Computed values

| crystal | symmetry | system | functional | remark | result | experiment |
|---|---|---|---|---|---|---|
| TaSi2 | Pnma | - | PBEsol | - | V/N 15.1 A^3/atom | TaSi2 (P6422): volume = 14.47 Å³/atom (diffraction) |
| YCu3AsP | #164 | 2 + 2 superlattice | WC | doubtful: it includes the strain energy of another functional's geometry | E_f -0.56 eV/atom | - |
| Cu2ScAlO4 | #166 | 1 + 1 superlattice | MS2 | - | E_f -2.27 eV/atom | - |
| Mn4Fe2Pb3Ge3 | Pmma | 2 + 2 superlattice | PET-OMat-S (machine-learned potential) | - | V/N 17.4 A^3/atom | - |
| Zr2PdPtCu2In2 | P-4m2 | 1 + 1 superlattice | AM05 | - | electronic DOS in a window of about ±0.4 eV centered on the Fermi energy 0.436 states/eV per atom | - |
| CrMoAs4 | #164 | 2 + 2 superlattice | PBEsol+DMFT | - | long-time d-shell moment in the paramagnet (maximum over sites) 0.332 Bohr magnetons; largest instantaneous d-shell magnetic moment 2.064 Bohr magnetons; quasiparticle mass enhancement 1.263 | - |
| MgPb2SnSe4 | #12 | - | PBEsol | doubtful: the gap is so narrow that the bands may be inverted | electron band mass 0.20 m0 | - |
| rock-salt KCl | Fm-3m | - | r²SCAN | - | ω_max(Γ) of the simulation cell 144.9 cm⁻¹ | - |
| Pt2Mg3Ag3 | #166 | 1 + 1 superlattice | LDA | - | reflectivity at 589 nm 62.62 %; RI at 589 nm 2.044; 589 nm extinction coefficient 3.551; RI at 193 nm 0.949; 193 nm extinction coefficient 1.506 | - |
| Co2GaGe | #225 | - | PBEsol | - | electronic DOS in a window of about ±0.4 eV centered on the Fermi energy 0.537 states/eV per atom; degree of spin polarisation around EF 11.03 %; maximum spin magnetic moment on a single atom 0.620 Bohr magnetons | - |
| RuCoCuGa | #99 | - | r²SCAN | - | compression modulus 194 GPa | - |
| KRbEu2O4 | #10 | 1 + 1 superlattice | PBEsol | - | V/N 17.1 A^3/atom | - |
| Ca3SiO | #221 | - | HSE03 | - | V/N 20.9 A^3/atom | Ca3SiO (Pnma): volume = 20.98 Å³/atom (diffraction) |
| LaAg2In2 | #139 | - | r²SCAN | - | calculated VBM–CBM gap 0.00 eV | - |
| Y3PSbAs | Pmmn | 2 + 2 superlattice | PET-OMAD-S (machine-learned potential) | - | GH 44.87 GPa; Young's modulus (Voigt–Reuss–Hill average) 111.9 GPa; Poisson's ratio (Voigt–Reuss–Hill average) 0.247; longitudinal sound velocity vl (polycrystalline) 4.915 km/s; isotropic aggregate VS 2.848 km/s; elastic Debye temperature θD 323.0 K | - |
| TiSnO4 | #13 | 1 + 1 superlattice | r2SCANh | - | median optical transition energy 8.119 eV | - |
| HfFeZn4 | #216 | - | HSE06 | - | E_f 0.20 eV/atom | - |
| Mg3ZnSe2S2 | Pm | 2 + 2 superlattice | HSE06 | - | V/N 23.6 A^3/atom | - |
| LaFePdSb2 | P4/nmm | - | LAK | - | calculated VBM–CBM gap 0.00 eV | - |
| MnZnMo2O8 | #2 | 2 + 2 superlattice | r²SCAN | - | E_f -2.12 eV/atom | - |
| FrCsPtH2 | #123 | 2 + 2 superlattice | r²SCAN | doubtful | hole conductivity effective mass (directional harmonic mean) 2.612 m0 | - |
| Ti2PdIrSiGe | #6 | 1 + 1 superlattice | r²SCAN | - | electronic DOS in a window of about ±0.4 eV centered on the Fermi energy 0.614 states/eV per atom | - |
| half-Heusler TmPtSb | - | - | r²SCAN | - | net magnetization 0.59 Bohr magnetons per atom | - |
| Ir2SnGe | P-6m2 | 1 + 1 superlattice | SOGGA | - | reflectivity at 589 nm 63.04 %; RI at 589 nm 2.011; 589 nm extinction coefficient 3.564; RI at 193 nm 1.823; 193 nm extinction coefficient 2.699 | - |